formula; space group; theory; result; experiment
Zn2CdCaF8; I-4; HSE06; computed least direct gap 6.72 eV; -
Ge3SeS2; C2/m; HSE06; computed least direct gap 0.68 eV; -
NbYO4; I41/amd; HSE06; "computed least direct gap 5.69 eV; computed band gap with spin-orbit coupling 5.66 eV"; "NbYO4 (C2/c): band gap = 4.4 eV (transmittance); NbYO4 (monoclinic fergusonite, C2/c): band gap = 4.55 eV (powder, UV-vis diffuse reflectance)"
CsTa(PO4)2; P-3; HSE06; computed least direct gap 5.44 eV; -